First-principles data

[PBE+D4] rock-salt sodium bromide (110), film thickness 6.4 Å: E_vac − E_VBM = 5.75 eV
[MS2] YScO3 (P3m1), (11-20) surface, 7.1 Å film: E_vac − E_VBM = 4.57 eV
[r2SCAN] rutile tin dioxide (001), film thickness 6.4 Å: E_vac − E_VBM = 7.18 eV; vs experiment: SnO2 (P42/mnm): ionisation energy = 8.6 eV
[PBE] Ca1 O6 Sr1 Ti2, film with its surfaces parallel to the (100) planes, ca. 8 Å thick: E_vac − E_VBM = 6.07 eV
[HSEsol] Bi4 S5 Sb2 Te4, nanosheet: E_vac − E_VBM = 5.76 eV
[optB88-vdW] trigonal Li1 Sb1 Te2 (10-10) (P-3m1, No. 164), film thickness 7.4 Å: E_vac − E_VBM = 5.26 eV
[HSE06@PBE] trigonal Hf1 S1 Se1 (P3m1, No. 156), nanosheet, 5 ML: E_vac − E_VBM = 6.15 eV
[r2SCAN] tetragonal zinc sulfide (001) (P4_2/mnm, No. 136), film thickness 15.2 Å: E_vac − E_VBM = 6.29 eV; vs experiment: ZnS (phase not stated): ionisation energy = 7.5 eV
[LDA] rhombohedral cadmium chloride (R-3m, No. 166), nanosheet, 1L: E_vac − E_VBM = 8.13 eV
[PBEsol] orthorhombic titanium dioxide (010) (Pnma, No. 62), film thickness 7.5 Å: E_vac − E_VBM = 7.74 eV; vs experiment: TiO2 (phase not stated): ionisation energy = 7.3 eV
[HSE06] cubic dibarium silicide (111) (Fm-3m, No. 225), film thickness 4.6 Å: E_vac − E_VBM = 2.25 eV
[PBE0@PBE] InAlO3 (P63/mmc), (10-10) surface, 8.5 Å film: E_vac − E_VBM = 7.37 eV
[HSE06@PBE] α-cristobalite germanium dioxide (001), film thickness 9.1 Å: E_vac − E_VBM = 9.53 eV
[vdW-DF-C09] rhombohedral Li2 Nb1 O6 Ta1 (11-20) (R-3, No. 148), film thickness 7.7 Å: E_vac − E_VBM = 6.81 eV
[revPBE] zinc-blende gallium phosphide (110) (F-43m, No. 216), film thickness 7.7 Å: E_vac − E_VBM = 5.25 eV; vs experiment: ionisation energy = 5.95 eV ((110) face)
[LDA] rhombohedral Ge1 O3 Ti1 (R-3, No. 148), nanosheet, 2 ML (remark: doubtful: the cells may differ in a second way, such as a distortion that only some of them made, so their differences needn't come from the stated change): E_vac − E_VBM = 5.51 eV
[PBEsol] monoclinic Ag3 Bi1 In2 O6 (010) (C2/m, No. 12), film thickness 5.1 Å: E_vac − E_VBM = 4.90 eV
[PBE] cubic cesium hexachlorogermanate (111) (Fm-3m, No. 225), film thickness 5.7 Å: E_vac − E_VBM = 6.52 eV
[PBE] tetragonal barium peroxide (001) (I4/mmm, No. 139), film thickness 6.9 Å: E_vac − E_VBM = 4.37 eV
[HSE06] galena (lead sulfide) (Fm-3m, No. 225), (110) face, film thickness 10.6 Å: E_vac − E_VBM = 4.65 eV; vs experiment: PbS (Fm-3m): ionisation energy = 5 eV (photoemission threshold)
[PW91] orthorhombic O4 Sn1 V1 (100) (Cmmm, No. 65), film thickness 13.0 Å: E_vac − E_VBM = 6.67 eV
[HSE06@PBE] Cs6O2ICl (P-6m2), (11-20) surface, 8.1 Å film: E_vac − E_VBM = 3.76 eV
[PW91] chalcostibite copper antimony disulfide (010) (Pnma, No. 62), film thickness 9.6 Å: E_vac − E_VBM = 4.99 eV; vs experiment: CuSbS2 (Pnma): ionisation energy = 4.98 eV (surface cleaned in vacuo, no thermal treatment, Sb- and S-rich surface, XPS)
[PBEsol] PtS, (101) film, about 9 Å thick, with Se for the outermost S: E_vac − E_VBM = 5.19 eV